Compound	Symmetry	Functional	Remark	net magnetic moment μ [Bohr magnetons per atom]	experimental value
Ga₃ZnCo₃	Pmma, No. 51	DFT-r2SCAN	-	0.0	-
ZnHfMoO6	P2/c	DFT-r2SCAN	-	0.0	-
OsCrSr₂O₆	C2/m, No. 12	r2SCAN+U	-	0.0	OsCrSr2O6 (R-3): saturation moment per atom 0.022 μB (polycrystal, 4.5 K, vibrating-sample magnetometry up to 35 T)
V₂ScYGe₂	P4/nmm, No. 129	DFT-r2SCAN	-	0.0	-
YRhHgZn3	R3m	DFT-r2SCAN	-	0.0	-
AlMn₅Ti₄	P4/m, No. 83	DFT-r2SCAN	-	0.9	-
Mn₅TeCl₉	P-3m1, No. 164	r2SCAN+rVV10	the magnetic order is undecided	0.3	-
FeMn₂As	Pmmm, No. 47	DFT-r2SCAN	-	0.6	-
GaSn₂O₆B	P2₁/c, No. 14	r2SCAN+rVV10	-	0.0	-
Pd₄Te	Fdd2, No. 43	DFT-r2SCAN	-	0.0	-
La₂NiMnO₆ (lanthanum nickel manganite)	P-62c, No. 190	r2SCAN+U	-	0.0	La2NiMnO6 (P21/c): saturation moment per atom 0.439 μB (polycrystal, 5 K, magnetization up to 5 T)
SrNi5Si2P	Cmcm	DFT-r2SCAN	-	0.0	-